DFT results

Calculations on the Mg-Zn-Cu compound MgZnCu (space group No. 74) (+3.6% uniaxial strain along [100], other dimensions held) with PBE+D3(BJ) yield a density of electronic states g(E) within roughly 0.2 eV on either side of the Fermi level of 0.242 states/eV per atom and a stress along the uniaxial loading direction (positive for tension) of 5.562 GPa.
In experiments on MgTi2O5 (Cmcm), the formation enthalpy is -2509 kJ/mol (298 K, NIST-JANAF thermochemical tables). Calculations on pseudobrookite-type magnesium dititanate with PBE (remark: doubtful: it includes the strain energy of another functional's geometry) yield a ΔH_f of -2.98 eV/atom.
With PET-OMat-S (machine-learned potential), we obtain for silver lithium oxide (AgLiO) (space group No. 123) (at 2.5 GPa) an average volume per atom of 11.9 A^3/atom.
With revTPSS, we obtain for Sc3InYN5 (space group R3m) an electron effective mass m* of 0.34 mₑ.
With LDA, we obtain for tin tungsten oxide (SnWO5) (space group No. 107) (remark: doubtful) a directional harmonic mean hole mass ⟨1/m_h*⟩⁻¹ of 1.566 mₑ.
When GaAs (F-43m) is measured, the Poisson's ratio is 0.24, the longitudinal speed of sound is 5.15 km/s (acoustic velocity for backward Brillouin scattering) and the transverse speed of sound is 3.35 km/s (single crystal, 300 K, piezoelectrically active shear mode). When GaAs (zinc blende, F-43m) is measured, the microindentation hardness is 721 kgf/mm² (20 g load, PMT-3 microhardness tester). With LDA, we obtain for wurtzite gallium monoarsenide (space group No. 186) an elastic stiffness c33 of 164.9 GPa, an elastic stiffness c44 of 36.50 GPa, a Poisson's ratio (Hill) of 0.247, a H_V (empirical estimate) of 6.835 GPa, a longitudinal wave speed c_L in a polycrystal of 4.964 km/s and a polycrystalline shear wave velocity of 2.877 km/s.
When FeTe (P63/mmc) is measured, the volume is 17.67 Å³/atom (diffraction). With MACE-MPA-0 (machine-learned potential), we obtain for FeTe (ferrous telluride) (space group No. 194) (remark: not the ground state; doubtful: it relaxed to a cell whose proportions differ from the given one's by over 8%) an average volume per atom of 18.5 A^3/atom.
Calculations on Na3Li3CdBr8 (space group C2/m) (+0.75% biaxial strain in the (100) plane) with PW91 yield a calculated electronic band gap of 3.58 eV.